Simulation summary

| Crystal | Space group | System | Functional | Remark | Result | experiment |
|---|---|---|---|---|---|---|
| K2O5Zr2 | C2/m | - | MACE-MPA-0 (machine-learned potential) | - | volume per atom 19.3 Å³/atom | K2O5Zr2 (Pnna): volume = 15.36 Å³/atom (diffraction) |
| CsBe4As3 | P4/mmm | +3% uniaxial strain along [001] | PBEsol+D3 | doubtful: the gap is so narrow that the bands may be inverted | hole conductivity effective mass (directional harmonic mean) 0.243 m_e | - |
| SnWO5 | C2 | +1% uniaxial strain along [010] | DFT (r2SCAN) | - | lattice constant a 12.71 Å; unit-cell edge length b 4.893 Å; c-axis length 5.539 Å; density 7.576 g cm⁻³; nearest-neighbor distance averaged over all atoms 1.902 Å; minimum first-shell distance around W 1.777 Å | - |
| Br4Cs2Ge | I4/mmm | - | WC | - | formation energy -1.62 eV atom⁻¹ | - |
| CMg2 | Fm-3m | -1.5% biaxial strain parallel to (001) | DD-r2SCANH | - | calculated bandgap energy 1.64 eV | - |
| Cl12ReTe2 | P-1 | +2.4% [001] uniaxial strain, lateral dimensions fixed | rev-vdW-DF2 | - | largest single-site spin moment (m_max) 2.193 Bohr magnetons; strain energy per atom 0.557 meV/atom; uniaxial stress (+ tensile, − compressive) 0.554 GPa | - |
| Hg3ZnS2Se2 | P3m1 | -0.5% uniaxial strain along [1-100] | DFT (PBEsol) | - | strain energy per atom 0.085 meV/atom; uniaxial stress (+ tensile, − compressive) -0.187 GPa | - |
| B20 RhSn | - | 1.5 GPa | BEEF-vdW | - | DOS within ~0.2 eV of EF 0.320 states/eV per atom | - |
| C16H11BrO | P1 | - | r2SCAN+D3(BJ) | - | calculated bandgap energy 2.37 eV | - |
| Sn4CdSe2Te3 | R3m | - | DFT (r2SCAN) | - | volume per atom 29.6 Å³/atom | - |
| C2HgN2 | I-42d | 2 GPa | MN12-SX | - | calculated bandgap energy 6.18 eV | - |
| Bi3H4MnNS6 | R3 | - | DFT (PBEsol) | doubtful | hole conductivity effective mass (directional harmonic mean) 1.399 m_e | - |
| Ag2HgS4Si | Pmn2_1 | -3% biaxial strain parallel to (001) | GW (G0W0 from PBEsol) | - | calculated direct band gap 1.329 eV; median energy of optical excitations 6.108 eV | - |
| Al8AuGa4La2Pt | I4/mmm | - | hybrid DFT (HSE06) | - | elastic stiffness coefficient c44 71.69 GPa; VRH Poisson's ratio 0.239; longitudinal sound velocity vl (polycrystalline) 5.268 km s⁻¹; isotropic aggregate VS 3.085 km s⁻¹; Debye characteristic temperature from elastic data 380.4 K | - |
| AlInS2 | R-3m | - | PET-MAD-S 1.6 (machine-learned potential) | - | volume per atom 20.3 Å³/atom | - |
| MgN5Zr4 | Immm | - | DFT (r2SCAN) | - | DOS within ~0.2 eV of EF 0.241 states/eV per atom | - |
| AuCs3Ge4 | Pmmn | - | hybrid DFT (HSE06) | - | calculated bandgap energy 1.39 eV | - |
| Rh4S3Sb4Se | R3 | - | hybrid DFT (HSE06) | - | lattice constant a 8.597 Å; c-axis length 10.44 Å; density 8.008 g cm⁻³; nearest-neighbor distance averaged over all atoms 2.478 Å; minimum first-shell distance around Sb 2.494 Å; maximum distance from Sb to its first-shell neighbors 2.590 Å | - |
| GaGeIn2Zn2 | P1 | - | DFT (r2SCAN) | - | calculated bandgap energy 0.00 eV | - |
| GaInK2Te4 | C2 | - | PET-MAD-S 1.6 (machine-learned potential) | - | bulk modulus 18 GPa | - |
| Be2NaP3Zn2 | R3m | ordering with R3m symmetry, 50% of pairs unlike | hybrid DFT (HSE06) | - | density 3.280 g cm⁻³; nearest-neighbor distance averaged over all atoms 2.324 Å; lattice constant a 3.883 Å; c-axis length 61.56 Å | - |
| BiO3Sc | C2/m | - | DD-RSH-CAM | - | calculated bandgap energy 3.96 eV | - |
| GaHf4MgN2 | P-6m2 | - | PET-OMat-S (machine-learned potential) | - | G_Hill 71.05 GPa; VRH Young's modulus 179.0 GPa; elastic stiffness coefficient c11 241.1 GPa; elastic stiffness coefficient c12 71.25 GPa; elastic stiffness coefficient c13 72.70 GPa; elastic stiffness coefficient c33 204.5 GPa | - |
| CsMnO6Os | P312 | - | hybrid DFT (HSE06) | - | largest single-site spin moment (m_max) 2.924 Bohr magnetons | - |